Y2SiGeO7 (Cm), -3% uniaxial strain parallel to [010] by HSEsol → calculated energy gap 6.1 eV
Re2S3Se (R3m) by optB88-vdW (remark: doubtful: it includes the strain energy of another functional's geometry) → ΔH_f -0.3 eV atom⁻¹
BaAl2HfO6 (R32) by revPBE → calculated direct band gap 3.455 eV
Fe3PbSn (R-3m) by SevenNet-l3i5 (machine-learned potential) → elastic tensor component C44 23.38 GPa
Cs2MnNiI6 (P-3m1) by DFT (PBE) → a 8.280 Å, length of lattice vector c 6.879 Å, ρ_calc 4.638 g/cm3, average nearest-neighbour interatomic distance 3.072 Å
ordered Hf0.25Ti0.75N (Pm-3m) by WC → density of states within about 0.2 eV of the Fermi energy 0.423 states/eV per atom
α-quartz germanium oxide, +1.5% biaxial strain in (11-20), no Poisson relaxation by rigid-ion Morse (force field) → strain energy per atom 0.896 meV per atom, mean biaxial stress (tension positive) 0.607 GPa
PtCuGa (F-43m), using the PtCuNi cell parameters by DFT (PBEsol) (remark: without LO-TO splitting) → highest-frequency Γ mode without LO–TO splitting 280 cm^-1
2H-ScCuO2, biaxially strained by +1.6% in the (0001) plane by DFT (PBEsol) → calculated energy gap 2.4 eV [experiment: unstrained ScCuO2 (phase not stated): optical gap = 3.3 eV]
Hf3Co4Pb4 (Immm) by DFT (PBE) → ΔH_f 0.2 eV atom⁻¹
trigonal barium silicide (P-3m1), [11-20]–[0001] shear strain: +1.5% by MACE-MPA-0 (machine-learned potential) → softest optical mode frequency at q = 0 (negative if unstable) 126.5 cm^-1
L12 HfIr3 by revPBE → average volume per atom 16 Å³ per atom [experiment: volume = 15.13 Å³/atom (diffraction)]